Simulation summary

Within LDA, Si4TiZr [F222, #22] (remark: doubtful: it includes the strain energy of another functional's geometry) is found to have a formation energy of -0.62 eV per atom.
V(Se)[0] (site 2 of 3) in NbSe3TeW [P3m1, #156] (24-atom simulation cell) was studied in PBE+D3(BJ), where its mean outward shift of the defect site's first shell of neighbours equals 0.167 Å and its largest shift of a host atom equals 0.201 Å.
AsP [R3m, #160] was studied in PBEsol, where its lattice constant a equals 3.640 Å, its lattice constant c equals 9.560 Å, its density equals 4.810 g/cm³, its mean distance to the nearest neighbour equals 2.434 Å and its mean distance from P to its 3 nearest neighbours equals 2.434 Å.
A 2D slab of PbSb2Te4 [R-3m, #166] (number of layers: 1) was studied in LDA, where its electron affinity equals 4.58 eV.
The (010) surface of BaCuF4 [Cmc21] (7.1 Å film) was studied in PBEsol (remark: doubtful), where its net magnetic moment equals 0.13 μB per atom.
Within PET-OMat-S (machine-learned potential), GaScTe2Zr5 [Amm2, #38] is found to have a shear modulus (Hill average) of 48.48 GPa, a Young's modulus (Hill average) of 125.4 GPa, a highest zone-centre vibration of the computed cell of 269.9 cm⁻¹, an energy of mixing from Sc6GaTe2 and Zr6GaTe2 in the P-62m structure of 2.278 meV/atom, a Poisson's ratio (Hill average) of 0.293 and a longitudinal speed of sound in a polycrystal of 4.882 km/s.
I6K4Pb [Pbam, #55] was studied in PET-OMat-S+D3(BJ) (machine-learned potential), where its formation energy equals -1.51 eV per atom.
Within HSE06@PBE, the (100) surface of GeSiO4 [Pmn21] (5.6 Å film) is found to have an ionization potential of 9.44 eV.
Within LDA, Li5In4 [P-3m1] is found to have a calculated band gap of 0.00 eV.
In the lab, HfTiO4 (orthorhombic alpha-PbO2 type, disordered, Pbcn) shows a formation enthalpy of -2034 kJ/mol (powder, 298 K, oxide-melt solution calorimetry with tabulated oxide enthalpies). Within MACE-MPA-0 (machine-learned potential), hafnium titanate [Pc, #7] is found to have a formation energy of -3.45 eV per atom.
The (100) surface of Ga2AlBi3 [I-4m2] (6.7 Å film) was studied in MACE-MPA-0 (machine-learned potential), where its surface energy equals 0.30 J/m².
A 2D slab of Br4CdCo was studied in LDA, where its density of states within about 0.4 eV of the Fermi level equals 0.643 states/eV per atom, its spin polarisation near the Fermi level equals -92.36 % and its largest spin moment on one atom equals 2.431 μB.